formula	symmetry	system	method	theoretical lowest direct bandgap [eV]	experiment
InNbO$_6$Sr$_2$	P4/mmm	-	HSE06@PBE	3.796	-
ordered Cd$_{0.5}$Zn$_{0.5}$S$_{0.75}$Te$_{0.25}$	P3m1	-	HSE	0.422	-
indium niobate	P$\bar{4}$m2	-	GW (G0W0 from PBE)	3.518	-
Cd$_3$SeTe$_2$	I$\bar{4}$m2	-	r²SCAN	1.064	-
AgCl$_6$CsKSb	P4/nmm	-	HSE06@PBE	3.070	-
elpasolite cesium silver bismuth chloride	-	(111) plane strained biaxially by -2.4%	GLLB-SC	4.176	-
Ga7P4As3	R3m	-	GGA-PBE	0.805	-
TiSi2O6	C2	+0.5% biaxial strain in the (100) plane	GGA-PBEsol	4.317	-
yttrium tantalate	P$\bar{4}$m2	-	HSE	4.261	YTaO4 (C2/c): optical gap = 5.0 eV (single crystal, absorption edge from Tauc plots of polarized transmittance)
SnGeSi2O8	Pmmm	+0.8% uniaxial strain along [010]	HSE06@PBE	4.207	-
BeS$_2$	Cccm	-	SCAN	1.494	-
indium monosulfide	-	nanosheet, biaxially strained in plane by -1%	HSE06@PBE	3.057	-